Computed values

trigonal TiPBr (space group #156) | r2SCAN+D3(BJ)-ATM | V/N 22 Å^3/atom
cubic KLiTaNbO₆ (space group #216) | LDA | V/N 12 Å^3/atom
Na4MoWO8 (space group F-43m) | WC | V/N 14 Å^3/atom
L10 CoPd | rSCAN | V/N 13 Å^3/atom
cubic Te₃Se₅ (space group #221) | WC | V/N 25 Å^3/atom
NaTl-type LiCd | PBE | V/N 19 Å^3/atom
monoclinic La₂Sc₈AlInN₁₂ (space group #12) | PBEsol | V/N 12 Å^3/atom
tetragonal Sc-Ta-Fe-Co compound ScTaFeCo (space group #99) | SevenNet-l3i5 (machine-learned potential) | V/N 15 Å^3/atom
BaSr3Sn4O12 (space group Pmm2) | PBEsol | V/N 14 Å^3/atom
trigonal scandium indium nitride Sc₂InN₃ (space group #164) | PBEsol | V/N 12 Å^3/atom
trigonal cesium rubidium chloride Cs₅RbCl₆ (space group #164) | PBEsol | V/N 40 Å^3/atom
monoclinic Si₂GeN₄ (space group #11) | revPBE+D3(BJ) | V/N 11 Å^3/atom
Pt (space group Fm-3m) | PBE | V/N 16 Å^3/atom; vs experiment: volume 15.09 Å³/atom (diffraction)
trigonal Al₃GaTe₂Se₂ (space group #156) | LDA | V/N 27 Å^3/atom
trigonal Ir-Ni compound Ir₂Ni (space group #164) | PET-OMat-S (machine-learned potential) | V/N 13 Å^3/atom
tetragonal SiGe₂C (space group #115) | PBEsol | V/N 16 Å^3/atom
monoclinic indium gallium aluminum antimonide InGaAl₃Sb₅ (space group #8) | r²SCAN | V/N 30 Å^3/atom
B33 ZrNi (space group Cmcm) | MACE-MPA-0 (machine-learned potential) | V/N 17 Å^3/atom; vs experiment: volume 16.65 Å³/atom (diffraction)
rhombohedral indium aluminum antimonide In₂Al₃Sb₅ (space group #160) | PBEsol | V/N 31 Å^3/atom
Be2PI (space group R3m) | PET-MAD-S 1.6+D3(BJ) (machine-learned potential) | V/N 20 Å^3/atom
tetragonal lead tin hafnium oxide Pb₂SnHfO₆ (space group #99) | PBE | V/N 14 Å^3/atom
orthorhombic Ta-W-Mo compound TaW₃Mo₂ (space group #38) | SevenNet-0 (machine-learned potential) | V/N 16 Å^3/atom
monoclinic NaLiB₂O₄ (space group #7) | SevenNet-l3i5 (machine-learned potential) | V/N 11 Å^3/atom
orthorhombic cobalt platinum boride CoPtB (space group #69) | PET-OMat-S (machine-learned potential) (remark: doubtful: it relaxed to a cell whose proportions differ from the given one's by over 8%) | V/N 11 Å^3/atom
MgZr3 (space group Pm-3m) | PET-OMat-S (machine-learned potential) | V/N 22 Å^3/atom
rock-salt YSb (space group Fm-3m) | SevenNet-0 (machine-learned potential) | V/N 30 Å^3/atom; vs experiment: volume 29.28 Å³/atom (diffraction)
hexagonal hafnium molybdenum phosphide HfMoP (space group #189) | PBE | V/N 16 Å^3/atom
orthorhombic gadolinium yttrium germanide GdYGe₂ (space group #38) | PBEsol | V/N 22 Å^3/atom
orthorhombic In₂GaAs₂Sb (space group #44) | SevenNet-0 (machine-learned potential) | V/N 30 Å^3/atom
Pb2ZrTiO6 (space group Pmm2) | PBEsol | V/N 14 Å^3/atom
TaW (space group P2/m) | r²SCAN | V/N 17 Å^3/atom
tetragonal Sr₂H₂BrCl (space group #99) | WC | V/N 20 Å^3/atom